Computed values

We ran HSE06+D3 on ZrPt2S2Se4 (space group Cm, No. 8) and found that its theoretical VBM–CBM gap is 1.3 eV.

We ran HSE06@PBE on a sheet of HfSn2S6 (space group C2/m) (1 layer) and found that its IP is 7.2 eV.

We ran DFT (PBEsol) on BaSr3Sn2O8 (space group Amm2, No. 38) and found that its electron band mass is 0.36 m_0.

When a neutral tellurium-site vacancy (site 1 of 2) in BaSn5Te6 (space group C2/m, No. 12) (36-atom host supercell, chemical potentials taken from the elemental phases) is calculated with HSE06 hybrid DFT (remark: doubtful: it includes the strain energy of another functional's geometry), the formation energy E_f is 2.1 eV.

We ran N12-SX on a sheet of HfTe5 (space group Cm) (3 layers) and found that its theoretical lowest direct bandgap is 0.755 eV. When bulk HfTe5 (Cmcm) is measured, the band gap is 0.01 eV (single crystal, 4.2 K, magneto-infrared Landau level spectroscopy).

When the YbB12(001) surface (space group Fm-3m, No. 225) (d_slab = 3.7 Å) is calculated with r2SCAN meta-GGA (remark: doubtful), the work function Φ is 6.0 eV. When YbB12 (phase not stated) is measured, the work function is 4.2 eV (compact sample, effective value at 1900 K, thermionic emission).

We ran HSE06 hybrid DFT on AgTeCl5F (space group I4mm, No. 107) and found that its density of states within about 0.4 eV of the Fermi energy is 0.142 states/eV per atom.

We ran mBEEF on neutral antisite titanium on the hafnium sublattice in Hf6TiN7 (space group R-3, No. 148) (28-atom host supercell, chemical potentials taken from the elemental phases) (remark: doubtful: it includes the strain energy of another functional's geometry) and found that its formation energy E_f is 0.1 eV.